Simulation summary

Within r2SCAN meta-GGA, RbCrO2 in R-3m is found to have a mean atomic volume of 13 Å3/atom.
Within r2SCAN meta-GGA, rhombohedral Nd2MgSiO6 in R-3, no. 148 is found to have a mean atomic volume of 11 Å3/atom.
Within r2SCAN meta-GGA, trigonal copper scandium sulfide CuScS2 in P3m1, no. 156 is found to have a mean atomic volume of 18 Å3/atom. In the lab, it shows a volume of 18.40 Å³/atom (diffraction).
Within r2SCAN meta-GGA, monoclinic iron boride FeB3 in P21/m, no. 11 is found to have a mean atomic volume of 7 Å3/atom.